Calculations on ZrV(BO3)2 (R-3) with r2SCAN meta-GGA yield a bulk modulus of 160 GPa.

Calculations on Zr2TaB6 (P6/mmm) with r2SCAN meta-GGA yield a volume of 9.8 Å³/atom.

Calculations on SnGe7Te8 (R3m) with HSE06 hybrid DFT yield a calculated band gap with spin-orbit coupling of 0.51 eV.

Calculations on Ga2GeS (I-42d) (temperature: 900, bands: hse06, carriers: holes, doping: 19) with AMSET without the carriers' screening of phonons (r²SCAN's bands fitted to HSE06's, with spin-orbit coupling) yield a mobility of holes at 900 K by AMSET of 12 cm²/(V s), a mobility of holes at 900 K by AMSET along the second-best axis of 12 cm²/(V s), a share of polar phonons in the pure crystal's scattering of holes at 900 K of 88 %, a rate at which polar phonons scatter holes in the pure crystal at 900 K of 129.9 per ps, a mobility with 10¹⁹ holes per cm³ at 900 K by AMSET of 10 cm²/(V s) and a conductivity with 10¹⁹ holes per cm³ at 900 K by AMSET of 17 S/cm.

With r2SCAN meta-GGA, we obtain for the (01-15) surface of Dy2Ir3Al (R-3m) a surface energy of 1.92 J/m2.

With r2SCAN meta-GGA, we obtain for the (11-20) surface of ScAlF6 (R-3) a surface energy of 0.95 J/m2.

With r2SCAN meta-GGA, we obtain for Sc4MgB6 (Cmmm) a net moment of 0.00 μB/atom.

With Boltzmann equation in r²SCAN, we obtain for K5AlO4 (Pbca) (temperature: 300) a mean lattice thermal conductivity in r2SCAN at 300 K of 0.88 W/(m K), a lattice thermal conductivity in its worst direction at 300 K by the Boltzmann equation in r2SCAN of 0.83 W/(m K), a ratio of the best direction's lattice thermal conductivity to the worst's at 300 K by the Boltzmann equation in r2SCAN of 1.12, a mean width of the phonons, as a share of their frequency, at 300 K by the Boltzmann equation in r2SCAN of 4.66 % and a share of the lattice thermal conductivity that is tunnelling between modes at 300 K by the Boltzmann equation in r2SCAN of 51.13 %.

With r2SCAN meta-GGA, we obtain for KNaNbOF5 (Pna21) a volume of 15.8 Å³/atom. When it is measured, the volume is 15.75 Å³/atom (153 K, diffraction).

With r²SCAN+rVV10, we obtain for Na4Li2WNiAs4 (I222) a bulk modulus of 44 GPa.

Calculations on Ta5Se8 (P-3m1) with optB86b-vdW yield a volume of 20.8 Å³/atom.

With r2SCAN meta-GGA, we obtain for Hf2SiAsTe2 (P-4m2) a shear modulus of 27 GPa and a Young's modulus of 66 GPa.

Calculations on the (110) surface of Mg7ZnO8 (Fm-3m) with r2SCAN meta-GGA yield a surface energy of 2.37 J/m2.

With Boltzmann equation in r²SCAN, we obtain for Bi3Al5O12 (Ia-3d) a share of the lattice thermal conductivity that is tunnelling between modes at 300 K by the Boltzmann equation in r2SCAN of 50.23 %, a ratio of the best direction's lattice thermal conductivity to the worst's at 300 K by the Boltzmann equation in r2SCAN of 1.00, a lattice thermal conductivity in its worst direction at 300 K by the Boltzmann equation in r2SCAN of 2.19 W/(m K), a mean width of the phonons, as a share of their frequency, at 300 K by the Boltzmann equation in r2SCAN of 3.60 % and a mean lattice thermal conductivity in r2SCAN at 300 K of 2.2 W/(m K).

With r²SCAN, from the optical spectrum, we obtain for Cu3Al2 (P-3m1) a plasma energy of the free electrons of 6.93 eV.

Calculations on Pt2TeSe (R3m) with r2SCAN meta-GGA yield an energy of formation of -0.31 eV/atom.